Computed values

Compound, Space group, System, Functional, Result, measured
C6H4S4, P21/c, 3 GPa, HISS, computed smallest valence-to-conduction band gap at the same k-point 2.250 eV; hole effective mass (harmonic mean over directions) 1.527 m_e, -
C7H6Cl4N2O2, Cc, at 8 GPa, HSE06+D3, computed smallest valence-to-conduction band gap at the same k-point 3.757 eV, -
GeC2N2Se2, P-1, -, DFT-HSE06, computed smallest valence-to-conduction band gap at the same k-point 2.707 eV, -
delta-GaSe, -, uniaxial strain ∥ [1-100]: +1.2%, HSE06+D3, "computed smallest valence-to-conduction band gap at the same k-point 1.802 eV; ΔE vs. the undeformed cell 0.272 meV/atom; uniaxial stress (+ tensile, − compressive) 0.928 GPa", "GaSe (P63mc): band gap = 2.3 eV (film, 3 layers, 77 K, scanning tunnelling spectroscopy)"
BeHg4Te5, I-4, +1.6% biaxial strain in the (001) plane, HSEsol, computed smallest valence-to-conduction band gap at the same k-point 0.448 eV, -
Tl2MgSiTeSe3, Cm, -, AK13, computed smallest valence-to-conduction band gap at the same k-point 1.437 eV, -
PbGeSeO6, P312, uniaxial strain ∥ [0001]: +1.5%, rSCAN, computed smallest valence-to-conduction band gap at the same k-point 2.930 eV, -
C10H12N2, Cc, 1.5 GPa, GLLB-SC, computed smallest valence-to-conduction band gap at the same k-point 4.459 eV, -
Cu4CdHgCl8, Amm2, -, r²SCAN+D3(BJ), computed smallest valence-to-conduction band gap at the same k-point 0.550 eV, -
C11H24Cl6In2Te2, P-1, -, DD-RSH-CAM, computed smallest valence-to-conduction band gap at the same k-point 6.247 eV, -
Be3Pb3S2Se4, Cm, uniaxial strain ∥ [010]: +0.75%, PBEsol+D3(BJ), computed smallest valence-to-conduction band gap at the same k-point 1.244 eV, -
Mg2BeCd3Se6, P3m1, -, TASK, computed smallest valence-to-conduction band gap at the same k-point 2.471 eV, -
HfTi3O8, P422, on the lattice of HfZr3O8, vdW-DF, computed smallest valence-to-conduction band gap at the same k-point 1.814 eV, -
C5H13Cl3N2Zn, P21, -, HSE06+D3, computed smallest valence-to-conduction band gap at the same k-point 6.696 eV; hole effective mass (harmonic mean over directions) 3.580 m_e, -
C3H20Cl2N2O5Pt, P-1, 0.5 GPa, GW (G₀W₀@r²SCAN), computed smallest valence-to-conduction band gap at the same k-point 4.738 eV, -
ullmannite-type BiIrSe, -, -, DFT (LDA), computed smallest valence-to-conduction band gap at the same k-point 1.047 eV, -